Experiment gives CdTiO3 (R-3) a formation enthalpy of -1231 kJ/mol, or -2.551 eV/atom (298 K, Barin's thermochemical tables). At the HSE06+D3 level, ilmenite-type cadmium titanium oxide shows a formation energy per atom of -2.41 eV per atom.
At the DFT (r2SCAN) level, Sc6O (space group No. 162) shows a site magnetic moment (max.) of 0.19 μ_B, a magnetization of 0.00 T, a modulus of the electron spin polarization P(E_F) of 0.00 % and an energy advantage of parallel spin alignment over the best alternative arrangement of -4 meV per magnetic atom.
At the r2SCAN+D4 level, ordered GaTe0.25Se0.75 (space group No. 186) shows a modulus of elasticity in shear of 18 GPa and a modulus of elasticity of 45 GPa.
Experimentally, ZrS2 (P-3m1) has a density of 3.82 g/cm³ (pycnometry) and a cohesive energy of 5.98 eV per atom (heats of formation). At the r2SCAN+rVV10 level, 1T-zirconium(IV) sulfide shows a ρ_calc of 3.76 g/cm³, an E_hull (compound itself excluded from the hull) of -55 meV per atom and a crystal binding energy relative to isolated atoms of 5.84 eV per atom.
According to hybrid DFT (HSE06), SrGeO3 (space group P-1) (temperature: 300) has a κ_L along the highest-κ_L direction (BTE, HSE06, 300 K) of 2.21 W m-1 K-1, a HSE06-BTE average κ_lat at 300 K with no isotope scattering of 1.84 W m-1 K-1, a four-phonon scattering fraction for heat-carrying phonons at 300 K (BTE, HSE06) of 7.3 %, a phonon mean free path at 50% cumulative lattice thermal conductivity at 300 K (BTE, HSE06) of 23.7 nm, a phonon thermal conductivity along a at 300 K from the BTE with HSE06 force constants of 1.70 W m-1 K-1 and a κ_L along b at 300 K (BTE, HSE06) of 1.81 W m-1 K-1.
At the r2SCAN+rVV10 level, RbZn4P3 (space group No. 123) shows a ρ_calc of 4.52 g/cm³, an E_hull (compound itself excluded from the hull) of -13 meV per atom and a crystal binding energy relative to isolated atoms of 2.67 eV per atom.
Measurements on HfGe2 (Cmcm) find a band gap of 0 eV (a metal, no gap). According to DFT (r2SCAN), HfGe2 (hafnium digermanide) (space group No. 180) has a calculated band gap of 0.00 eV.
At the the Boltzmann equation for a metal (on r2SCAN's electron-phonon coupling, with PBEsol's spin-orbit correction) level, Sr2Pt3ZnSi4 (space group No. 115) shows an electronic mean free path ℓ at T = 300 K from r²SCAN, with any spin–orbit coupling correction included of 5.4 nm, a ρ_ph(300 K) from r2SCAN with any SOC correction of 28.54 μΩ·cm, a r2SCAN square-wire resistivity ρ (w = 8 nm, T = 300 K, any SOC correction included) of 34.1 μΩ·cm, an electron Drude lifetime τ_D at T = 300 K from r2SCAN, with spin–orbit correction if any of 7.6 fs, a maximum-to-minimum directional resistivity ratio from r2SCAN with any spin-orbit coupling correction of 2.72 and an electrical resistivity due to phonon scattering at 300 K in the direction of highest conductivity (r²SCAN plus any spin-orbit coupling correction) of 22.53 μΩ·cm.
At the hybrid DFT (HSE06) level, LiSi2N3 (space group No. 36) shows a calculated min. direct gap of 6.98 eV.
According to DFT (r2SCAN), YMnIr (space group No. 74) has a magnetization M of 0.00 Bohr magnetons per atom.
According to r2SCAN+rVV10, Ca3Te2S (space group No. 15) has a lattice contribution to the thermal conductivity at 300 K, maximized over direction (Boltzmann equation, r2SCAN functional) of 2.48 W m-1 K-1.
According to DFT (r2SCAN), Er4C2O (space group No. 166) has a volume per atom of 17.8 Å³/atom.